{"formula": "NbTi2Si2Ge", "sg": "P2/m, #10", "case": "+4.5% biaxial strain in the (001) plane", "xc": "r²SCAN", "atomic volume [Å³/atom]": 16}
{"formula": "HgZn3S4", "sg": "Pm, #6", "case": "+3% biaxial strain in the (010) plane", "xc": "r²SCAN", "E_strained − E_unstrained [meV/atom]": 14.82, "average in-plane stress (σxx + σyy)/2 (tensile > 0) [GPa]": 3.725}
{"formula": "Sn3Ge3P5N3", "sg": "P-6, #174", "xc": "r²SCAN", "atomic volume [Å³/atom]": 20}
{"formula": "In5P3As2", "sg": "R3m, #160", "xc": "PBEsol", "formation energy per atom [eV per atom]": -0.2}
{"formula": "NiSi2", "sg": "Fm-3m, #225", "case": "-1.2% biaxial strain in the (001) plane", "xc": "PBE", "remark": "without LO-TO splitting", "maximum zone-center phonon frequency (no LO-TO splitting) [cm⁻¹]": 328}
{"formula": "Co3Cu3Sn2", "sg": "R-3m, #166", "xc": "vdW-DF-cx", "magnetization M [μB per atom]": 0.4}
{"formula": "Cu2InAlO4", "sg": "C2/m, #12", "case": "+1% biaxial strain in the (010) plane, other dimensions held", "xc": "PET-OMat-S (machine-learned potential)", "E_strained − E_unstrained [meV/atom]": 2.765, "average in-plane stress (σxx + σyy)/2 (tensile > 0) [GPa]": 3.624}
{"formula": "Ge3Si3N8", "sg": "Imm2, #44", "case": "-2.25% biaxial strain in the (001) plane", "xc": "PBEsol", "average in-plane stress (σxx + σyy)/2 (tensile > 0) [GPa]": -12.25}
{"formula": "CdCu3S3Se", "sg": "Amm2", "xc": "PET-MAD-S 1.6 (machine-learned potential)", "remark": "without LO-TO splitting", "maximum zone-center phonon frequency (no LO-TO splitting) [cm⁻¹]": 315}
{"formula": "BiSbSe2Te", "sg": "R3m, #160", "case": "-0.75% biaxial strain in the (0001) plane", "xc": "PBE+D3(BJ)", "calculated smallest direct gap [eV]": 0.374, "experimental value": "unstrained BiSbSe2Te (tetradymite solid solution, R-3m): band gap = 0.3 eV (77 K, scanning tunneling spectroscopy)"}
{"formula": "NaBi2", "sg": "Fd-3m, #227", "xc": "revPBE+D3(BJ)", "remark": "doubtful", "DOS within ~0.2 eV of EF [states/eV per atom]": 0.617}
{"formula": "rock-salt SnSb", "sg": "Fm-3m, #225", "xc": "PBE", "formation energy per atom [eV per atom]": 0.0}